Compound & Space group & Case & Theory & Remark & Average volume per atom [Å³/atom] & observed \\
\hline
MoCl3 & R-3c & - & DFT-LDA & not the ground state; doubtful & 19 & MoCl3 (C2/c): volume 22.32 Å³/atom (diffraction) \\
Zr$_{3}$Ca$_{4}$O$_{10}$ & I4/mmm, no. 139 & - & vdW-DF-C09 & - & 14 & - \\
L12 Ni3Sn & Pm-3m & -0.8% uniaxial strain along [001] & DFT (PBEsol) & - & 12 & unstrained Ni3Sn (Pm-3m): volume 13.03 Å³/atom (diffraction) \\
TaSc$_{6}$O$_{12}$ & R-3, no. 148 & - & r2SCAN meta-GGA & - & 11 & - \\
Ge2Si & P-3m1 & +0.75% biaxial strain in the (0001) plane & DFT (PBEsol) & - & 22 & - \\
CdPb$_{2}$S$_{3}$ & Immm, no. 71 & - & AM05 & - & 24 & - \\
NaTe & Pbam, no. 55 & - & SG4 & - & 27 & - \\
V$_{3}$TaS$_{4}$Se$_{4}$ & P3m1, no. 156 & - & r²SCAN+D3(BJ) & doubtful & 19 & - \\
Hf2S & P63/mmc & +2.4% biaxial strain in the (10-10) plane & DFT-LDA & - & 19 & - \\
BeMgZn2S4 & P-42m & -1% biaxial strain in the (100) plane & DFT (PBEsol) & - & 18 & - \\
Zn$_{2}$Cd$_{4}$Se$_{3}$STe$_{2}$ & C2, no. 5 & - & r2SCAN meta-GGA & - & 28 & - \\
wurtsalt ZnZrN2 & P3m1 & at 2.5 GPa & DFT (PBEsol) & - & 12 & - \\
calcium fluoride & Fm-3m, no. 225 & +0.75% uniaxial strain along [110] & WC & - & 13 & unstrained CaF2 (Fm-3m): volume 13.59 Å³/atom (298 K, diffraction) \\
V$_{2}$InLuO$_{8}$ & I-4m2, no. 119 & - & B3LYP+SOC & - & 13 & - \\
AuSr$_{2}$Sb & Fm-3m, no. 225 & - & GAM & - & 33 & - \\
Sc$_{4}$CuC$_{2}$S & P-6m2, no. 187 & - & PET-OMat-S (machine-learned potential) & - & 16 & - \\